crystal & space group & system & method & atomic volume [Å3/atom] & observed \\
\hline
In$_{2}$Al$_{4}$N$_{3}$As$_{3}$ & Cm & - & r²SCAN & 17.5 & - \\
delta-zirconium(II) hydride & - & - & r²SCAN & 9.2 & ZrH2 (I4/mmm): volume 9.25 Å³/atom (diffraction) \\
ZrNbMo2 & P2/m & - & PBEsol & 17.1 & - \\
HfSSe & P-3m1 & - & PET-OMat-S+D3(BJ) (machine-learned potential) & 22.9 & - \\
Co-Cu compound Co$_{5}$Cu & P-6m2 & under biaxial strain of +3% in the (0001) plane & MEAM (force field) & 11.6 & - \\
hafnium titanium niobium nitride (HfTiNbN$_{3}$) & P-3m1 & ordered, space group P-3m1, 0% unlike pairs & r²SCAN & 10.6 & - \\
indium(II) telluride & P6$_{3}$/mmc & under biaxial strain of -3.6% in the (0001) plane & PBEsol+D3(BJ) & 31.5 & unstrained InTe (Fm-3m): volume 29.22 Å³/atom (diffraction) \\
In2ScAlN4 & Pm & +2% biaxial strain in the (100) plane & PET-OMAD-S (machine-learned potential) & 14.2 & - \\